Calculated properties

crystal & symmetry & case & theory & remark & result & observed \\
\hline
tetragonal ReNb8 & I4/mmm & under an applied pressure of 12 GPa & optB88-vdW & - & electronic density of states near the Fermi level (within about 0.2 eV) 1.034 states/eV per atom & - \\
orthorhombic MoTaN2 & Pmma & - & HSEsol+SOC & - & cell volume per atom 10.0 Å³ per atom & - \\
tetragonal NbAsO5 & P4/nmm & - & HSE06 & - & calculated bandgap 5.10 eV & - \\
As4Se2S3 & C2/c & - & PET-OMAD-S+D3(BJ) (machine-learned potential) & - & cell volume per atom 22.4 Å³ per atom & - \\
tetragonal ZnPdSrAs2 & I-4m2 & - & PET-MAD-S 1.6 (machine-learned potential) & - & cell volume per atom 20.5 Å³ per atom & - \\
MnFe5Co2 & Pmmm & - & MACE-MPA-0 (machine-learned potential) & - & minimum optical phonon frequency ω_min at the Γ point (imaginary modes negative) 145.0 cm^-1 & - \\
trigonal Sn2Pd4Mg3 & P-3m1 & - & r2SCAN-L & - & cell volume per atom 17.3 Å³ per atom & - \\
orthorhombic Ni4Y3Ge4 & Immm & - & r2SCAN & - & K0 122 GPa & - \\
orthorhombic WUB4 & Cmmm & +2% biaxial strain parallel to (001) & PBEsol & - & d_max from U to its first coordination shell 3.172 Å; εzz (z normal to the (001) plane) -2.025 % & - \\
orthorhombic Zn3IrZr4 & Pmmm & - & OFR2 & doubtful: it includes the strain energy of another functional's geometry & formation enthalpy -0.44 eV atom⁻¹ & - \\
orthorhombic Cu3Co4Fe & Pmmm & +1% biaxial strain parallel to (100) & PET-OMat-S (machine-learned potential) & - & strain energy per atom 1.118 meV per atom; mean biaxial stress (tension positive) 1.459 GPa & - \\
HgGaCl4 & P-1 & - & DD-PBE0 & - & calculated bandgap 5.06 eV & - \\
orthorhombic Ni6PdFe5 & Cmmm & - & MACE-MPA-0 (machine-learned potential) & without LO-TO splitting & maximum zone-center phonon frequency (no LO-TO splitting) 250 cm^-1 & - \\
orthorhombic Co2Te & Cmcm & - & optB86b-vdW & - & calculated bandgap 0.00 eV & - \\
C8H8OS2 & P-1 & +1.5% biaxial strain in the (001) plane, other dimensions held & r2SCAN+D3(BJ)-ATM & - & calculated bandgap 2.21 eV & - \\
TiWMn & I4mm & +2% biaxial strain in the (110) plane & SevenNet-0 (machine-learned potential) & - & strain energy per atom 7.232 meV per atom; mean biaxial stress (tension positive) 3.598 GPa & - \\
tetragonal Zn3AuPt4 & I4/mmm & - & SevenNet-l3i5 (machine-learned potential) & without LO-TO splitting & maximum zone-center phonon frequency (no LO-TO splitting) 217 cm^-1 & - \\
Mg2P2O7 & P21/c & - & r2SCAN & - & cell volume per atom 10.5 Å³ per atom & Mg2P2O7 (C2/m): volume = 10.69 Å³/atom (diffraction) \\
monoclinic MoTiZrO6 & Cm & fixed HfZrMoO6 cell & LDA & - & magnetic moment per atom 0.22 μB per atom & - \\
rhombohedral BeK4AsP & R3m & - & LDA & doubtful: it includes the strain energy of another functional's geometry & formation enthalpy -0.40 eV atom⁻¹ & - \\
monoclinic C4H7I2NTe2 & Cc & uniaxial [001] strain of +1.2% & HSE06 & - & calculated lowest direct bandgap 2.802 eV; hole conductivity effective mass (directional harmonic mean) 3.441 m_0; strain energy per atom 0.059 meV per atom; tension-positive uniaxial stress 0.046 GPa & - \\
Zr2NiSbP & P63/mmc & +1.2% biaxial strain in the (0001) plane & r2SCAN & - & εzz (z normal to the (0001) plane) -1.655 % & - \\
orthorhombic ordered In0.75Ga0.25P & Amm2 & - & PBEsol & without LO-TO splitting & maximum zone-center phonon frequency (no LO-TO splitting) 339 cm^-1 & - \\
tetragonal Sc2MgSiN4 & I-42m & - & r2SCAN & - & effective mass of electrons 0.85 m_0 & - \\
rhombohedral ZnSnPb3Te5 & R3m & - & optB88-vdW & doubtful: it includes the strain energy of another functional's geometry & formation enthalpy -0.32 eV atom⁻¹ & - \\
Mg2CdZnSe4 & Cm & - & rSCAN & - & hole conductivity effective mass (directional harmonic mean) 0.390 m_0 & - \\
orthorhombic Co2N & Pnnm & - & HSE06 & - & formation enthalpy 0.56 eV atom⁻¹ & - \\
hexagonal Ni5Mn & P-62m & -2.25% biaxial strain parallel to (0001) & PBEsol & - & electronic density of states near the Fermi level (within about 0.2 eV) 1.385 states/eV per atom; spin polarisation near the Fermi level -14.83 %; highest spin moment of any atom 2.720 μ_B; strain energy per atom 14.17 meV per atom; mean biaxial stress (tension positive) -10.05 GPa & - \\
orthorhombic Al4CO4 & Cmc2_1 & - & GW (G₀W₀@r2SCAN) & - & onset energy of strong light absorption (abs. coeff. 10/μm) 6.872 eV; power reflection coefficient at 589 nm 6.784 %; refractive index n (λ = 589 nm) 1.704; extinction coefficient at 589 nm 0.000; refractive index n (λ = 193 nm) 2.069; extinction coefficient at 193 nm 0.089 & Al4CO4 (orthorhombic): refractive index = 2.01 (at 589 nm, greatest principal value) \\
orthorhombic MnRbFrF5 & Pmmm & - & PBEsol & doubtful & hole conductivity effective mass (directional harmonic mean) 2.089 m_0 & - \\
monoclinic ordered NiGeTe0.5Se0.5 & P2_1 & - & LDA & doubtful: it includes the strain energy of another functional's geometry & formation enthalpy -0.20 eV atom⁻¹ & - \\
Hf4CoNi3Si4 & Pmm2 & - & r2SCAN & - & cell volume per atom 16.2 Å³ per atom & - \\